BiScB2O6 (space group R-3) / phonons at Γ and the response to a field (r2SCAN+rVV10) / total (electronic + ionic) dielectric constant passed to AMSET: 19.0 / effective polar-mode energy E_po: 53 meV
B2 ZnMn (space group Pm-3m) / r2SCAN+DMFT at 600 K with a fixed double counting, paramagnetic, with an assumed rate for phonons / ρ(T = 600 K) calculated within DMFT: 242 μΩ-cm
Zr2Ge (space group I4/mcm), (312) facet / DFT (r2SCAN) / E_vac − E_F: 3.77 eV
MgSnSb2 (space group I-42d) / strained cells' levels (r2SCAN, without spin-orbit coupling) / deformation potential constant for holes: 1.8 eV
chalcopyrite GaCuTe2 / DD-r2SCANH with spin-orbit coupling / calculated E_gap: 1.08 eV [expt.: band gap 1.23 eV (chalcopyrite)]
Y4HfN5 (space group C2/m), spin-orbit: if heavy / Ziman's formula (on r2SCAN's electron-phonon coupling, with PBEsol's spin-orbit correction) / temperature coefficient of the phonon-limited resistivity at 300 K (r2SCAN, with any spin-orbit correction): 0.478 % per K
Ti5Ge3 (space group P63/mcm) / anisotropic Eliashberg theory in r2SCAN / r2SCAN superconducting critical temperature from the anisotropic Eliashberg equations: 0.0 K
HgAg2GeTe4 (space group I-4) / hybrid DFT (HSE06) / calculated direct band gap: 0.57 eV / mass per unit volume: 6.40 g/cm³ / E_hull (compound itself excluded from the hull): -14 meV/atom
Fe8C (space group I4/mmm), (103) facet / DFT (r2SCAN) / specific surface energy: 2.38 J/m^2
MgZnS2 (space group Pna21) / a search for other structures (r2SCAN, from learned potentials' guesses) / ΔE from this crystal to the lowest-energy alternative found by structure search: 4 meV/atom
CuMnVO4 (space group Cmcm) / r2SCAN+U with independent particles and r2SCAN+U's gap / polarization anisotropy of the absorption onset: 0.11 eV / ε_∞ (IPA): 6.16 / optical absorption coefficient α at 589 nm: 11.68 per μm / theoretical maximum solar cell efficiency for a film 50 nm thick: 15.5 %
ZrHg3Se2Cl6 (space group P21/c) / r2SCAN+rVV10 / average volume per atom: 26.9 Å^3/atom [expt.: volume 27.17 Å³/atom (diffraction)]
AlZnSbTe (space group R3m) / HSEsol / high-frequency dielectric constant ε_∞: 8.73 / minimum optical phonon frequency at q = 0: 47 cm^-1 / highest phonon frequency at Γ with the non-analytical term correction: 343 cm^-1
defect chalcopyrite HgIn2Te4 (space group I-4) / HSE06, with r2SCAN's spin-orbit correction / calculated photodiode band gap: 1.04 eV
Mg3N2 (space group Ia-3) / an optimally tuned hybrid (PBE-based) / calculated lowest direct band gap minus fundamental band gap from the optimally tuned hybrid: 0.00 eV / tuned fraction of short-range exact exchange: 23.3 % / second central moment of the Wannier function used in the tuning procedure: 1.66 Å²
RbCa2Nb3O10 (space group P4/mmm) / DFT (r2SCAN) / high-frequency dielectric constant ε_∞: 4.19 / minimum optical phonon frequency at q = 0: -128 cm^-1 / highest phonon frequency at Γ with the non-analytical term correction: 938 cm^-1
Ru2MgSb (space group Fm-3m), (110) facet / DFT (r2SCAN) / E_vac − E_F: 4.35 eV
hexagonal Laves phase Fe2Hf / DFT (r2SCAN) / magnetic moment: 1.22 μB per atom [expt.: Fe2Hf (Fd-3m): saturation moment per atom 1.12 μB (4.2 K, saturation magnetization)]
Li5Mg2Ag5 (space group C2/m), (40-1) surface / DFT (r2SCAN) / specific surface energy: 0.78 J/m^2
rock-salt ScSb (space group Fm-3m) / r2SCAN, harmonic / phonon cutoff frequency from r2SCAN: 244 cm^-1 / lowest r2SCAN vibrational frequency among modes that double the unit cell (negative for an imaginary mode): 73 cm^-1 / upper bound of the lowest-frequency phonon gap divided by its lower bound (r²SCAN calculation, 1 without a gap): 1.15
Zr3SiO8 (space group I-42m) / hybrid DFT (HSE06) / calculated direct band gap: 5.86 eV / calculated E_gap with SO coupling: 5.65 eV
SnV2O6 (space group C2/m) / r2SCAN+U / maximum local magnetic moment: 0.77 Bohr magnetons / J_s: 0.00 T / energy advantage of parallel spin alignment over the best alternative arrangement: -22 meV per magnetic atom
GaIn3N4 (space group Cm) / strained cells' levels (r2SCAN, without spin-orbit coupling) / deformation potential constant for holes: 1.8 eV
BaPr2NiO5 (space group Immm) / Boltzmann equation in r2SCAN+U / mean relative phonon linewidth at 300 K (BTE, r2SCAN+U): 9.62 %